Simulation summary

formula & symmetry & method & energy of formation [eV/atom] & experimental value \\
\hline
LuSc(BO3)2 & R-3 & DFT (r2SCAN) & -3.3 & - \\
monoclinic Sr$_3$As$_{11}$P$_3$ & No. 4 & r2SCAN+rVV10 & -0.5 & - \\
Mg2RuGe & F-43m & DFT (r2SCAN) & 0.0 & - \\
hexagonal manganese sulfide & No. 194 & DFT (r2SCAN) & -1.1 & MnS (Fm-3m): formation enthalpy = -214 kJ/mol (298 K, thermochemical tables) \\
orthorhombic Hg$_3$Pb & No. 65 & DFT-PBEsol & 0.0 & - \\
cubic perovskite barium stannate & - & hybrid DFT (HSE06) & -2.3 & - \\
trigonal AlSiS$_3$ & No. 162 & r2SCAN+D4 & -0.9 & - \\
orthorhombic TlOBr & No. 59 & r2SCAN+rVV10 & -0.7 & - \\
KSrTaO4 & P4/nmm & DFT (r2SCAN) & -3.0 & - \\
cubic yttrium platinum antimonide & No. 216 & DFT (r2SCAN) & -1.4 & - \\
tetragonal NiP$_4$ & No. 88 & DFT (r2SCAN) & -0.2 & - \\
MgCuGa & P63/mmc & DFT-PBEsol & -0.2 & - \\
PrPdCd4 & Cmcm & DFT (r2SCAN) & -0.4 & - \\
Hg3V2O8 & P21/c & r2SCAN+rVV10 & -1.6 & - \\
rhombohedral NaPaO$_3$ & No. 148 & DFT-PBEsol & -3.0 & - \\
hexagonal CsV$_3$O$_6$(SeO$_3$)(TeO$_3$) & No. 173 & DFT (r2SCAN) & -2.0 & - \\
CdHfCl6 & P-31c, No. 163 & HSE06+D3 & -1.8 & - \\
monoclinic LiNbTe$_2$ & No. 11 & DFT (r2SCAN) & -0.8 & - \\
orthorhombic SrCdIn & No. 62 & DFT (r2SCAN) & -0.5 & - \\
BiInTeSe2 & P63mc & HSE06+D3 & -0.5 & - \\
hexagonal LiWSiN$_3$ & No. 186 & DFT (r2SCAN) & -1.0 & - \\
tetragonal lanthanum gallate & No. 127 & DFT (r2SCAN) & -2.9 & - \\
ErSi & Cmcm & DFT (r2SCAN) & -0.9 & - \\
hexagonal LiRh$_6$P$_4$ & No. 187 & DFT (r2SCAN) & -0.8 & - \\
monoclinic lead orthovanadate & No. 15 & DFT (r2SCAN) & -2.1 & Pb3V2O8 (P21/c): formation enthalpy = -567.7 kcal/mol, or -1.894 eV/atom (powder, 298.15 K, from the elements, solution calorimetry) \\
orthorhombic Sc$_2$ZrS$_4$ & No. 65 & DFT (r2SCAN) & -2.1 & - \\
orthorhombic YRu$_2$RhB$_2$ & No. 65 & DFT (r2SCAN) & -0.6 & - \\
Tl2Sn2Se3 & R-3m & DFT-PBE & -0.4 & - \\
CaRh2P2 & I4/mmm & DFT (r2SCAN) & -1.1 & - \\
LaRu2Ga2C & P4/mmm & DFT (r2SCAN) & -0.5 & - \\
SrRh2Be4P2 & P4/mmm & DFT (r2SCAN) & -0.7 & - \\
Nb3GeC & Cmcm & DFT (r2SCAN) & -0.6 & - \\